Calculated properties

formula & symmetry & case & theory & remark & result & experimental value \\
\hline
(110) NiCuZnAl surface & P4mm, no. 99 & slab thickness = 4.1 Å & r²SCAN & - & calculated band gap 0.00 eV & - \\
Sr$_2$TiRuO$_6$ & Fm$\bar{3}$m, no. 225 & neutral vacancy on the Ru sublattice, 40-atom supercell & GGA-PBEsol & - & average DOS within approximately ±0.4 eV of the Fermi level 0.376 states/eV per atom; electron spin polarization in an energy window around E$_F$ 26.74 %; net spin magnetisation per cell 4.738 Bohr magnetons; maximum site-projected spin moment 0.868 Bohr magnetons & - \\
Mn3AuN & Pm-3m & neutral B interstitial, 35-atom cell & GGA-PBEsol & not the ground state & average DOS within approximately ±0.4 eV of the Fermi level 0.762 states/eV per atom; electron spin polarization in an energy window around E$_F$ -6.97 %; net spin magnetisation per cell 62.32 Bohr magnetons; maximum site-projected spin moment 2.880 Bohr magnetons & - \\
L12 Fe$_3$Pt & Pm$\bar{3}$m, no. 221 & Nb atom occupying a Pt lattice site, sublattice concentration 1/8 & GGA-PBEsol & - & average DOS within approximately ±0.4 eV of the Fermi level 1.254 states/eV per atom; electron spin polarization in an energy window around E$_F$ -24.30 %; net spin magnetisation per cell 60.06 Bohr magnetons; maximum site-projected spin moment 2.521 Bohr magnetons & - \\
Ta2Co6B & Fm-3m & (111) surface, 16.9 Å film & SOGGA & - & magnetic moment per atom 0.15 μ_B/atom & - \\
Sc3Ru2Ni & P4/mmm & neutral H interstitial, 24-atom cell & v2-sregTM & - & average DOS within approximately ±0.4 eV of the Fermi level 0.452 states/eV per atom & - \\
Eu3B2O6 & R-3c & neutral O vacancy, 44-atom cell, from the pure elements & HSE & doubtful: it includes the strain energy of another functional's geometry & defect formation energy 6.34 eV & - \\
zinc-blende GaN & F$\bar{4}$3m, no. 216 & - & HSE & - & calculated largest energy gap near the Fermi level 3.006 eV; calculated energy gap between occupied and unoccupied states 3.006 eV & band gap 3.28 eV \\